WNb2Rh3 [No. 123]
functional: SevenNet-l3i5 (machine-learned potential)
E_f: -0.3 eV atom⁻¹

SrGeV2O8 [No. 12]
functional: HSE06
theoretical electronic band gap: 4.6 eV

La3N2 [No. 166]
functional: r2SCAN+D3(BJ)
atomic volume: 23 Å³ per atom

MoP2 [C2/m]
functional: PBEsol+DMFT
maximum dynamically screened moment of a d shell in the paramagnetic state: 0.065 Bohr magnetons
instantaneous d-shell moment (maximum over sites): 1.712 Bohr magnetons
QP mass enhancement: 1.061

TaSi2 [Fddd], +4.5% shear strain between [100] and [001]
functional: optB88-vdW
theoretical electronic band gap: 0.0 eV
experiment: unstrained TaSi2 (P6422): band gap 0 eV (a metal, no gap)

MnAl2 [P4/mmm]
functional: r2SCAN
near-Fermi-level density of states (DOS, window half-width ≈ 0.2 eV): 0.435 states/eV per atom
mean carrier speed at the Fermi energy: 5.136 10⁵ m/s
degree of spin polarisation around E_F: -24.54 %
maximum atom-resolved spin moment: 2.267 Bohr magnetons

CdHgZn2S4 [No. 121]
functional: r2SCAN
density ρ: 5.293 g/cc
mean nearest-neighbour distance: 2.399 Å
lattice constant a: 5.595 Å
c lattice constant: 11.46 Å
average of the 4 shortest interatomic distances from the Cd site: 2.529 Å

NiPt2Ag3Bi6 [No. 148]
functional: HSE06
near-Fermi-level density of states (DOS, window half-width ≈ 0.4 eV): 0.301 states/eV per atom
shear modulus (VRH average): 22.23 GPa
VRH-averaged elastic modulus E: 60.71 GPa
highest phonon frequency at q = 0 for the cell used in the calculation: 162.7 cm⁻¹
excess enthalpy over a mechanical mixture of P-3m1 PtAgBi2 and P-3m1 NiAgBi2: 1.123 meV atom⁻¹
ν (Hill average): 0.366

Te [P3121], +1% uniaxial strain along [0001], other dimensions held
functional: QSGW
theoretical min. direct gap: 1.158 eV
experiment: unstrained Te (P3121): band gap 0.32 eV (298 K)

TiIrGeSi [No. 65]
functional: r2SCAN+SOC
near-Fermi-level density of states (DOS, window half-width ≈ 0.2 eV): 0.656 states/eV per atom

Zr3S2Se3Te [No. 156]
functional: r2SCAN+rVV10
bulk elastic modulus: 33 GPa

Mo3WIr2Cu2 [No. 21]
functional: r2SCAN
density ρ: 14.34 g/cc
mean nearest-neighbour distance: 2.633 Å
lattice constant a: 5.266 Å
lattice parameter b: 8.202 Å
c lattice constant: 5.272 Å
average bond length from W to its 12 closest atoms: 2.725 Å